Calculated properties

elpasolite-type Cs2AgInF6
functional: r²SCAN+D3(BJ)
remark: doubtful: it includes the strain energy of another functional's geometry
energy of formation: -2.7 eV/atom

1T-TaSe2 [P-3m1], sheet, 1 layer
functional: PET-OMat-S (machine-learned potential)
remark: doubtful: it includes the strain energy of another functional's geometry
energy of formation: -0.8 eV/atom

B4 magnesium selenide
functional: PW91
energy of formation: -1.3 eV/atom
observed: MgSe (Fm-3m): formation enthalpy = -293 kJ/mol (powder, tabulated experimental enthalpy)

RuIr [P-6m2, no. 187]
functional: PBEsol
energy of formation: 0.0 eV/atom

CuPt-ordered GaP0.5As0.5
functional: PBEsol
remark: doubtful: it includes the strain energy of another functional's geometry
energy of formation: -0.3 eV/atom

InGa3Al2As4N2 [Cm, no. 8]
functional: LAK
remark: doubtful: it includes the strain energy of another functional's geometry
energy of formation: -0.4 eV/atom

NiIr3Ge2Si2 [Fmm2, no. 42]
functional: PBE
energy of formation: -0.3 eV/atom

Li2GeSe2S [Cc, no. 9]
functional: PBEsol
remark: doubtful: it includes the strain energy of another functional's geometry
energy of formation: -0.8 eV/atom

BaSrPb2O6 [Imm2, no. 44]
functional: SCAN
remark: doubtful: it includes the strain energy of another functional's geometry
energy of formation: -1.9 eV/atom

CuSnO2 [P4mm, no. 99]
functional: LDA
energy of formation: -0.9 eV/atom

LaSbO4 [Pbcn]
functional: PBEsol
energy of formation: -2.4 eV/atom

ScGa3O6 [R3, no. 146]
functional: WC
energy of formation: -2.3 eV/atom

hexagonal GaTe [P63/mmc]
functional: PBE+D3(BJ)
energy of formation: -0.3 eV/atom
observed: GaTe (C2/m): formation enthalpy = -78 kJ/mol (298 K, calorimetry)

NbWTe2S2, 2D form
functional: r2SCAN
remark: doubtful: it includes the strain energy of another functional's geometry
energy of formation: -0.7 eV/atom

ordered Mg0.375Cd0.625S [Pm, no. 6]
functional: PET-OMAD-S+D3(BJ) (machine-learned potential)
energy of formation: -1.0 eV/atom

InAlO3 [R-3c, no. 167]
functional: PBE
energy of formation: -2.2 eV/atom